Computed values

compound, symmetry, theory, remark, result, observed
CaAl2Si2-type As₂BaCd₂, P3̄m1, HSE06@PBE, -, calculated band gap 0.9 eV, "band gap 0.4 eV (CaAl2Si2-type trigonal, ceramic, four-probe electrical resistivity versus temperature)"
C₃Si₃Sn₂, P3m1, SevenNet-l3i5 (machine-learned potential), doubtful: it relaxed to a cell whose proportions differ from the given one's by over 8%, volume 15 Å^3/atom, -